K2HfH6 in P-62m, hexagonal was studied in HLE16, where its mean electronic relative permittivity equals 3.352, its long-wavelength refractive index (mean over directions) equals 1.831 and its birefringence (extraordinary less ordinary index) equals 0.246.
Within DD-RSH-CAM, NaLi2BiI6 in R3 is found to have a theoretical band gap of 4.2 eV.
Within HSE06, Sc4Se3STe2 in C2, monoclinic (lattice fixed to that of Y4Se3STe2) is found to have a theoretical band gap of 2.2 eV.
SiAsS in P-1, triclinic (uniaxially strained by +1.2% along [100]) was studied in r²SCAN+D3(BJ), where its lowest optical phonon at the zone centre (negative if imaginary) equals 113.5 cm⁻¹.
Within HSE06, MgGa4O7 in C2/c (at 3 GPa) is found to have a theoretical smallest direct gap of 4.624 eV.
Heusler HfPd2Sn in Fm-3m, cubic (lattice fixed to that of TiPd2Sn) was studied in WC, where its density of states within about 0.2 eV of the Fermi level equals 0.379 states/eV per atom and its mean Fermi velocity equals 5.555 10⁵ m/s.
ordered Sn0.4Si0.1Ge0.5 in R3m, rhombohedral was studied in HSE06, where its formation energy equals 0.1 eV per atom.
Within MS-B86bl, Ti4AlAsN2 in P-6m2, hexagonal is found to have a volume of 13 Å³ per atom.
NaK2OCl in P4/mbm was studied in r2SCAN (remark: doubtful), where its hole mass (harmonic mean over directions) equals 1.531 m_e, its shear modulus (Hill average) equals 16.75 GPa, its Young's modulus (Hill average) equals 41.56 GPa, its Poisson's ratio (Hill average) equals 0.240, its longitudinal speed of sound in a polycrystal equals 4.819 km/s and its transverse speed of sound in a polycrystal equals 2.818 km/s.
Within HSE06, SnZrPb2O7 in C2, monoclinic is found to have a theoretical smallest direct gap of 1.949 eV.
Ca2CdZn2Te5 in I-4m2 was studied in MS-PBEl, where its formation energy equals -0.8 eV per atom.
Within r²SCAN+D3(BJ), InPS3 in C2/m, monoclinic (remark: without LO-TO splitting) is found to have a highest zone-center phonon of 437 cm⁻¹.
Within Stillinger-Weber (force field), CdHgZn2TeSe3 in Cm, monoclinic is found to have a bulk modulus of 60 GPa.
ordered Sn0.375Ge0.25Si0.375 in Cm, monoclinic was studied in SG4, where its theoretical band gap equals 0.0 eV.
BaCu2Si2N in Fmmm, orthorhombic was studied in LDA, where its volume equals 16 Å³ per atom.
Within r2SCAN, TaAs in P-62m, hexagonal is found to have a lowest optical phonon at the zone centre (negative if imaginary) of 32.21 cm⁻¹.
VMn3Ge2C2 in P3m1, trigonal was studied in PBEsol (remark: without LO-TO splitting), where its highest zone-center phonon equals 680 cm⁻¹.
Within HSE06, LaTiSiGe2 in I-4m2 is found to have a theoretical band gap of 0.0 eV.
TaFePtPd in I-4m2, tetragonal ((001)-plane biaxial strain: +1%) was studied in PET-OMat-S (machine-learned potential), where its volume equals 15 Å³ per atom.
Within MS0, Ti4Ni3PtGe4 in P-43m, cubic is found to have an energy of mixing from TiPtGe and TiNiGe in the F-43m structure of 20.64 meV/atom.
NaLiZnSe2 in Cm was studied in r2SCAN, where its volume equals 21 Å³ per atom.
Ta4TiN5 in P-6m2 was studied in LDA, where its volume equals 10 Å³ per atom.
Within PET-OMAD-S (machine-learned potential), RbYS2 in R-3m (at 0.5 GPa) is found to have a mean lattice thermal conductivity at 300 K of 4.441 W/(m K), a lattice thermal conductivity across the c axis at 300 K of 5.026 W/(m K), a lattice thermal conductivity along the c axis at 300 K of 3.271 W/(m K) and a mean lattice thermal conductivity at 300 K with a single isotope of each element of 4.483 W/(m K).
Within PBEsol, Hf2CSe in P63/mmc, hexagonal (remark: without LO-TO splitting) is found to have a highest zone-center phonon of 594 cm⁻¹.
Within r²SCAN+D3(BJ), TeSe2 in R-3m (+2% biaxial strain in the (0001) plane) is found to have an energy relative to the unstrained cell of 6.087 meV/atom and a mean in-plane stress, positive in tension of 1.710 GPa.
Within optB86b-vdW, Ba2Ag6SnPb in Amm2, orthorhombic is found to have a density of states within about 0.4 eV of the Fermi level of 0.462 states/eV per atom.
Within r2SCAN, TiMoAlN in P-6m2, hexagonal is found to have a density of 5.889 g/cm³, a mean distance to the nearest neighbour of 2.256 Å, a lattice constant a of 2.979 Å, a lattice constant c of 13.56 Å and a mean distance from the Mo site to its 3 nearest neighbours of 2.119 Å.
InAl3AsSb3 in Cm, monoclinic ((001)-plane biaxial strain: +3%) was studied in HSE06, where its theoretical smallest direct gap equals 0.752 eV, its energy relative to the unstrained cell equals 15.88 meV/atom and its mean in-plane stress, positive in tension equals 2.853 GPa.
ordered GaP0.8Sb0.2 in R3m, rhombohedral (3 GPa) was studied in HISS+SOC, where its theoretical smallest direct gap equals 0.762 eV.
GaAl3Sb2As2 in Pmm2, orthorhombic was studied in HSE06, where its theoretical band gap equals 1.2 eV.
Within HSE06, Mg3Zn2Se2Te3 in R3m, rhombohedral is found to have an electron effective mass of 0.20 electron masses.
CaAl2O4 in P21/m, monoclinic (uniaxially strained by -1.2% along [100]) was studied in r2SCAN, where its volume equals 10 Å³ per atom. In the lab, unstrained CaAl2O4 (P21/c) shows a volume of 12.73 Å³/atom (diffraction).